Calculated properties

According to BEEF-vdW, with its ensemble's spread, beta-Na2S2 in P63/mmc has an energy of formation of -0.90 eV/atom. Measurements on Na2S2 (P63/mmc) find a formation enthalpy of -1.03 eV/atom (powder, 298.15 K, experimental value quoted from the National Bureau of Standards tables). According to r2SCAN+rVV10, corrected for spin-orbit coupling, PbVO3Cl in Pnma has an energy of formation of -2.08 eV/atom. According to optB86b-vdW, Heusler Co2TiGa has an energy of formation of -0.54 eV/atom. Measurements on it find a formation enthalpy of -217 kJ/mol (give or take 0.027, at 298 K, by direct synthesis calorimetry). At the GGA-PBE level, L12 TaRh3 in Pm-3m shows an energy of formation of -0.61 eV/atom. At the HSEsol level, CuSCN in Pbca shows an energy of formation of 0.14 eV/atom. At the B3LYP level, Sc5Sn3 in P63/mcm shows an energy of formation of -0.67 eV/atom. At the r2SCAN+D3 level, CoPt3 in Pm-3m shows an energy of formation of -0.13 eV/atom. At the B3LYP level, β-pyrochlore KOs2O6 shows an energy of formation of -1.25 eV/atom. According to PBE0, EuF3 in Pnma has an energy of formation of -3.89 eV/atom. In experiments on it, the formation enthalpy is -1619.2 kJ/mol (orthorhombic, 298 K). At the SCAN level, alpha-Ta2C shows an energy of formation of -0.60 eV/atom. In experiments on Ta2C (P-3m1), the formation enthalpy is -48.5 kcal/mol (298 K). According to revPBE, chalcopyrite ZnSnAs2 in I-42d has an energy of formation of -0.17 eV/atom. Measurements on it find a formation enthalpy of -58.6 kJ/mol. According to GGA-PBEsol, MoSi2-type Hf2Cu in I4/mmm has an energy of formation of -0.16 eV/atom. At the r²SCAN level, columbite CoNb2O6 shows an energy of formation of -2.54 eV/atom. According to vdW-DF2, Ba4Ge3S9Cl2 in P63 has an energy of formation of -1.54 eV/atom. At the revPBE+D3 level, δ′-LiAl3 in Pm-3m shows an energy of formation of -0.10 eV/atom. According to r2SCAN+D4, PtAs2 in Pa-3 has an energy of formation of -0.61 eV/atom. Measurements on it find a formation enthalpy of -175.7 kJ/mol (powder, 298 K, torsion effusion decomposition pressures). At the optB88-vdW level, YbTe in Fm-3m shows an energy of formation of -1.59 eV/atom. According to HSE06, corrected for spin-orbit coupling, Re3B in Cmcm has an energy of formation of -0.23 eV/atom. According to GGA-PBEsol, PtHg2 in P4/mmm has an energy of formation of -0.11 eV/atom. Measurements on PtHg2 (P4/mmm) find a formation enthalpy of -44.4 kJ/mol (quoted). At the r²SCAN level, Cs2AgVS4 in Fddd shows an energy of formation of -1.17 eV/atom. According to HSEsol, Nb5Ga3 in I4/mcm has an energy of formation of -0.46 eV/atom. Measurements on it find a formation enthalpy of -212 kJ/mol (powder, high-temperature direct synthesis calorimetry). According to revPBE, CuSe3Br in Pmna (remark: it relaxed far from the starting structure) has an energy of formation of -0.12 eV/atom. According to BEEF-vdW, defect chalcopyrite ZnGa2S4 in I-4 has an energy of formation of -0.76 eV/atom. According to revPBE+D3, trigonal SbI3 has an energy of formation of -0.32 eV/atom. Measurements on it find a formation enthalpy of -100.4 kJ/mol (298 K).